Calculated properties

M08-SO predicts that Al2SnSe (space group I-42d) (+3% biaxial strain in the (110) plane, other dimensions held) has a computed direct band gap of 3.036 eV.

WC gives rhombohedral HgZn₄SSe₄ (space group R3m) a computed direct band gap of 0.280 eV.

r²SCAN predicts that K2GaInO4 (space group P2/m) has a computed direct band gap of 3.283 eV.

HSE06 gives monoclinic Ba₃Sr₂SnS₆ (space group C2) a computed direct band gap of 2.913 eV.

RS-DDH gives tetragonal Zn₂AsBr (space group I4̄2d) (on the lattice of Zn2PBr) a computed direct band gap of 2.486 eV.

HSE06 predicts that monoclinic Ca₂Cd₃Se₄Te (space group Cm) (+2.25% uniaxial strain along [100]) has a computed direct band gap of 1.992 eV, an energy relative to the unstrained structure of 2.752 meV atom⁻¹ and a uniaxial stress σ (positive in tension) of 1.454 GPa.

CAM-B3LYP+SOC gives BeZn3Se4 (space group R3m) a computed direct band gap of 5.193 eV.

DD-PBE0 predicts that orthorhombic Cu₂SiS₃ (space group Imm2) (-1.5% biaxial strain in the (010) plane) has a computed direct band gap of 1.253 eV. As measured, unstrained Cu2SiS3 (Cc) has a band gap of 2.56 eV (powder).

PBEsol predicts that scheelite-type zirconium germanate (at 15 GPa) has a computed direct band gap of 4.298 eV.

PBE0 gives rhombohedral In₄Ga₃P₃As₄ (space group R3m) (+1.5% uniaxial strain along [0001]) a computed direct band gap of 1.203 eV, an energy relative to the unstrained structure of 2.162 meV atom⁻¹ and a uniaxial stress σ (positive in tension) of 1.863 GPa.

GW (G0W0@PBE) gives orthorhombic Al₃BP₃Sb (space group Amm2) a computed direct band gap of 1.530 eV.

HSE12 predicts that monoclinic InCu₃O₂ (space group P2) has a computed direct band gap of 0.170 eV.

r²SCAN gives monoclinic magnesium pyrovanadate (Mg₂V₂O₇) (space group C2/m) (-1% biaxial strain in the (100) plane) a computed direct band gap of 3.139 eV.

HSE06 predicts that orthorhombic Ga₅PAs₄ (space group Imm2) has a computed direct band gap of 1.628 eV. In the lab, Ga5PAs4 (alloy, F-43m) shows a band gap of 1.62 eV (300 K).

HSE06 predicts that weberite strontium pyroantimonate (-2.4% biaxial strain in the (001) plane, other dimensions held) has a computed direct band gap of 4.143 eV.

SCAN0 gives wurtzite BeS (space group P63mc) (+1.5% biaxial strain in the (11-20) plane) a computed direct band gap of 7.253 eV, an energy relative to the unstrained structure of 4.715 meV atom⁻¹ and a half-trace of the in-plane stress tensor (compression negative) of 3.458 GPa.